Calculated properties

We ran SOGGA on HfTiN(11-20) surface in P3m1 (6.2 Å thick layer) and found that its density of states within about 0.2 eV of the Fermi energy is 0.800 states/eV per atom.
We ran rVV10 on a freestanding sheet of ZrBrCl in R3m (2 monolayers) (remark: doubtful) and found that its ionization potential is 4.26 eV.
We ran PBEsol on a thin film exposing the (010) face of TiPd (around 11 Å in thickness, indices relative to the ordered structure's axes, outermost Pd exchanged for Ni) and found that its work function is 4.12 eV.
When As substituting for O (3-fold site) in ScIn2AlO6 in C2/m (1/24 substitution) is calculated with r2SCAN+D3(BJ)-ATM, the net spin magnetic moment per cell is 1 μ_B and the largest atomic spin magnetic moment is 0.339 μ_B.
We ran SCAN on a neutral Ag vacancy in CsAgSiAs2 in C2/m (30-atom cell, from the pure elements) (remark: doubtful: it includes the strain energy of another functional's geometry) and found that its formation energy is 0.88 eV.
When hexagonal TbH3O3 is calculated with r2SCAN, the largest atomic spin magnetic moment is 5.931 μ_B.
When Mg substituting for Ti in TiRhCo4 in F-43m (1/4 substitution) is calculated with r2SCAN+rVV10 (remark: doubtful), the energy of substitution is 1.35 eV.
When Ca2Au2PSb(11-20) surface in P3m1 (4.4 Å thick layer) is calculated with r2SCAN, the ionization potential is 3.69 eV.
We ran HSEsol on K3F2Br(100) surface in Immm (6.4 Å thick layer) and found that its computed electronic band gap is 4.26 eV.
When ZnCu3O4 in Pm-3m is calculated with RPA@r2SCAN (remark: doubtful: it includes the strain energy of another functional's geometry), the energy of mixing ΔE_mix (reference states: ZnO and CuO, both in space group Fm-3m) is 11.76 meV per atom.
We ran LDA on Zr2TiVS8 in P-3m1 and found that its largest atomic spin magnetic moment is 1.319 μ_B.
When HfW3C4(010) surface in C2/m (7.8 Å thick layer) is calculated with MACE-MPA-0 (machine-learned potential), the surface energy γ is 2.28 J m⁻².
We ran r2SCAN+rVV10 on a neutral vacancy on the S sublattice (site 4 of 4) in CaGe3S4 in Pm (pure-element reservoirs, 32-atom supercell) (remark: doubtful: it includes the strain energy of another functional's geometry) and found that its formation energy is 1.81 eV.
We ran r2SCAN+rVV10 on Nb3VO10 in Pm (remark: doubtful: the cell and its end members may not have kept one structure) and found that its energy of mixing ΔE_mix (reference states: V2O5 and Nb2O5, both in space group Pmmn) is 13.69 meV per atom.
When Si substituting for Ga (8-fold site) in MgNi4Ga3 in R-3m (1/12 substitution) is calculated with optPBE-vdW, the density of states within about 0.4 eV of the Fermi energy is 0.472 states/eV per atom.
We ran PBEsol on SrFeRhAs2 in I-4m2 and found that its min. optical phonon freq. at Γ (imag. as negative) is 105.6 cm^-1.
We ran HSE06 on a neutral vacancy on the Ga sublattice (12-fold site) in CaPdGa11 in P-1 (26 atoms per supercell) and found that its density of states within about 0.4 eV of the Fermi energy is 0.302 states/eV per atom.
When S substituting for As (site 1 of 4) in CdIn4As4Se in R3m (1 in 16) is calculated with PET-OMat-S (machine-learned potential), the energy of substitution is -0.67 eV.
When a thin film exposing the (001) face of Sc5Si2Te2 (around 11 Å in thickness, indices relative to the ordered structure's axes, outermost Sc exchanged for La) is calculated with HSE06, the work function is 2.25 eV.
We ran HSE06 on WCoGe2Si2 in P4/mmm and found that its density of states within about 0.4 eV of the Fermi energy is 0.177 states/eV per atom, its polycrystalline shear modulus in the Voigt-Reuss-Hill approximation is 117.3 GPa, its isotropic Young's modulus in the Voigt–Reuss–Hill (VRH) scheme is 293.1 GPa, its c11 is 356.0 GPa, its c12 is 118.8 GPa and its c13 is 100.7 GPa.
We ran vdW-DF3-opt2 on Li2AgBiCl6 in R3 and found that its computed largest gap near EF is 2.931 eV and its computed electronic gap between occupied and empty levels is 2.931 eV.
When Ta6Nb6PdPt3 in R3 is calculated with PBEsol, the formation energy from the elements is -0.37 eV per atom.
We ran HSE06 on Sc8C2O in C2/m and found that its density of states within about 0.4 eV of the Fermi energy is 0.775 states/eV per atom.
When PtPd3Au2(110) surface in P4/mmm (11.9 Å thick layer) is calculated with HSE06, the work function is 5.30 eV.
When MgPt2Ga(10-10) surface in P63/mmc (11.0 Å thick layer) is calculated with PBEsol, the work function is 4.54 eV.
When WReS4 in Cm is calculated with MS-PBEl, the computed electronic band gap is 0.00 eV.
When a neutral vacancy on the Cs sublattice (site 1 of 2) in Cs2BaThS4 in P2/m (pure-element reservoirs, 32-atom supercell) is calculated with PBEsol, the formation energy is 3.10 eV.
When Mn3FeC4 in Pmm2 is calculated with PBEsol, the net magnetic moment μ is 0.45 Bohr magnetons per atom.
We ran BLYP on neutral antisite Sn on the Rh sublattice (site 1 of 3) in Sr2Rh4Ga3Sn in P-4m2 (30 atoms per supercell) and found that its density of states within about 0.4 eV of the Fermi energy is 0.513 states/eV per atom.
When digallium pentatelluride in I4/m is calculated with DD-r2SCANH, the computed largest gap near EF is 1.663 eV and the computed electronic gap between occupied and empty levels is 1.663 eV. In the lab, Ga2Te5 (I4/m) shows a smallest direct gap of 1.36 eV (film, optical absorption corrected for scattering).
When In2Al3P4Sb in Cm is calculated with HSE06, the formation energy from the elements is -0.48 eV per atom.
When the (10-10) surface of Ca3Sn in P63/m (12.4 Å film) is calculated with r2SCAN+D3(BJ), the work function is 2.63 eV.